According to HSE06, Sr3Ti2Ta2O12 in R32 has a calculated band gap of 3.5 eV.

According to r2SCAN+rVV10, BaPtZn in P4/nmm has a calculated band gap of 0.0 eV.

According to r²SCAN, Ca2SnSe4 in Fd-3m has a calculated band gap of 0.1 eV.

According to HSE06, orthorhombic AlZn2CuTe4 in Pnma has a calculated band gap of 2.2 eV.

At the r²SCAN level, monoclinic U3Tl10K2O15 in Cm shows a calculated band gap of 1.6 eV.

According to HSE06, rhombohedral Bi2Pb2Ca3O12 in R-3 has a calculated band gap of 2.7 eV.

At the DD-RSH-CAM with spin-orbit coupling level, defect chalcopyrite cadmium aluminum selenide in I-4 shows a calculated band gap of 3.6 eV. When it is measured, the optical gap is 2.95 eV (assuming a direct transition, at room temperature, by optical transmittance and reflectance, on a single crystal).

At the r2SCAN+rVV10 level, orthorhombic yttrium sesquiselenide (Y2Se3) in Fddd shows a calculated band gap of 1.6 eV.

According to r2SCAN+rVV10, tetragonal PtLiK in P4/nmm has a calculated band gap of 1.0 eV.

At the HSE06 level, orthorhombic Al2Cs2Si3O10 in Fdd2 shows a calculated band gap of 6.6 eV.

At the HSE06 level, half-Heusler BiNiY shows a calculated band gap of 0.3 eV.

At the HSE06 level, monoclinic TiSi2O6 in C2/c shows a calculated band gap of 5.2 eV.

At the HSE06+D3 level, rhombohedral AlGaS3 in R-3m shows a calculated band gap of 2.7 eV.

At the r²SCAN level, cubic barium tin oxide in Pm-3m shows a calculated band gap of 1.6 eV. Measurements on it find a band gap of 3.1 eV (perovskite).

According to r²SCAN, orthorhombic IrHo3 in Pnma (remark: 4f levels left out) has a calculated band gap of 0.0 eV.

At the HSE06 level, cubic TaK2SbO6 in Fm-3m shows a calculated band gap of 4.4 eV.

According to HSE06, trigonal K3RbS4 in P-3m1 has a calculated band gap of 2.7 eV.

According to r2SCAN+rVV10, ScGeTe in I4/mmm has a calculated band gap of 0.0 eV.

At the HSE06 level, rhombohedral MgPbF6 in R-3 shows a calculated band gap of 5.4 eV.

At the HSE06 level, Tl8Sm7InSe16 in R-3m (remark: 4f levels left out) shows a calculated band gap of 0.5 eV.

According to DD-r2SCANH with spin-orbit coupling, tetragonal Sc2Sr3O5Br2 in I4/mmm has a calculated band gap of 7.1 eV.

According to r²SCAN, rhombohedral Cs5Mo4O16H3 in R3 has a calculated band gap of 4.9 eV.

According to DD-RSH-CAM with spin-orbit coupling, BaSr4O5 in I4/m has a calculated band gap of 5.6 eV.

According to an optimally tuned hybrid with spin-orbit coupling, GaCsS2-mC16 has a calculated band gap of 5.4 eV.

According to LDA, orthorhombic Au3Pd2Sm in Imm2 (remark: 4f levels left out) has a calculated band gap of 0.0 eV.

At the HSE06 level, triclinic BeCsBN2 in P1 shows a calculated band gap of 2.7 eV.

According to HSE06, Au3TaTe4 in P-43m has a calculated band gap of 1.8 eV.

At the HSE06 level, 1T-Lu2CCl2 shows a calculated band gap of 1.6 eV.

At the r²SCAN level, hexagonal Mg2Gd in P6_3/mmc shows a calculated band gap of 0.0 eV.

According to r²SCAN, orthorhombic InNi2Ho2 in Cmmm (remark: 4f levels left out) has a calculated band gap of 0.0 eV.

At the HSE06 level, orthorhombic rubidium cadmium tribromide (RbCdBr3) in Pnma shows a calculated band gap of 4.1 eV.

According to r²SCAN, monoclinic Ba(BrO3)2·H2O in C2/c has a calculated band gap of 4.8 eV.